DFT results

| Compound | Symmetry | Case | Method | Remark | Result | experimental value |
|---|---|---|---|---|---|---|
| wurtzite GaSb | P6₃mc | - | PET-OMat-S (machine-learned potential) | without LO-TO splitting | highest zone-center phonon 210 cm⁻¹ | GaSb (zinc blende, F-43m): highest zone-centre phonon 225.6 cm⁻¹ (Raman scattering) |
| Pb₂SnTiS₆ | Pmm2 | - | rVV10 | - | density of states within about 0.2 eV of the Fermi level 0.117 states/eV per atom | - |
| ordered Ge₀.₇₅Si₀.₂₅ | P3m1 | - | PET-OMat-S (machine-learned potential) | - | lowest optical phonon at the zone centre (negative if imaginary) 63.65 cm⁻¹ | - |
| GdAg₃Br₆ | R-3 | - | PBE+U | - | lattice constant a 7.274 Å; lattice constant c 19.73 Å | - |
| SnGeSb4Se8 | P2/m | - | PBE | - | formation energy -0.1 eV per atom | - |
| ZrSnSe₄ | - | ultrathin sheet | revPBE | - | formation energy -0.8 eV per atom | - |
| kesterite MgCu₂SnS₄ | - | +1.5% uniaxial strain along [001] | PBEsol | - | calculated band gap 0.3 eV | MgCu2SnS4 (I-4): band gap 1.55 eV (film, optical absorption) |
| Al4PN3 | P-43m | - | r²SCAN+SOC | - | bulk modulus 162 GPa | - |